| crystal | space group | case | functional | remark | result | measured |
|---|---|---|---|---|---|---|
| YTaO4 (yttrium tantalum oxide) | P-4m2, tetragonal | at 2.5 GPa | GLLB-SC | - | calculated minimum direct energy gap 5.068 eV | YTaO4 (C2/c) at ambient pressure: band gap 5.0 eV (transmittance) |
| NaTaF6 | P42/mcm | - | DFT-PBEsol | - | static dielectric constant ε0 15.0 | - |
| PtMn | P4/mmm | - | DFT (LDA) | doubtful: the run may have ended in a false, metastable or unconverged electronic or spin state | electronic density of states near the Fermi level (within about 0.4 eV) 0.691 states/eV per atom | - |
| Fe5Sn2Si (iron tin silicide) | Cmmm, orthorhombic | - | BEEF-vdW | not the ground state | spin polarization near EF 14.87 %; maximum local spin moment 2.607 μ_B | - |
| AsLi2S4Tl | I-42m, tetragonal | +1.5% biaxial strain in the (100) plane | SCAN | - | CBM effective mass 0.84 m_e | - |
| intermetallic Ta2MoPd9 | P4/mmm, tetragonal | +3.6% biaxial strain in the (001) plane, other dimensions held | MVS | - | net spin moment 0.36 μB per atom | - |
| HfTi5Ga2O2 (hafnium titanium gallium oxide) | Amm2, orthorhombic | - | MACE-MPA-0 (machine-learned potential) | - | cell volume per atom 14.1 Å³/atom | - |
| BaSrCa2Zn2N4 | Amm2 | - | PBEsol+D3(BJ) | - | calculated minimum direct energy gap 0.500 eV | - |
| BFS | Amm2, orthorhombic | - | DFT (LDA) | - | calculated E_gap 2.52 eV | - |
| Cl2HgPb2Se2 | C2/m, monoclinic | on the lattice of Pb2HgS2Cl2 | DFT-PBEsol | - | CBM effective mass 0.49 m_e | - |
| intermetallic ZrPd | P4/nmm, tetragonal | on the lattice of NbPd | DFT (r2SCAN) | - | average nearest-neighbor distance ⟨dNN⟩ 2.689 angstrom; average distance from the Zr site to its 14 nearest neighbors 3.002 angstrom | - |
| Si5P | - | sheet | hybrid DFT (HSE06) | doubtful: this k-mesh is coarse for a metal | work function Φ 4.21 eV | - |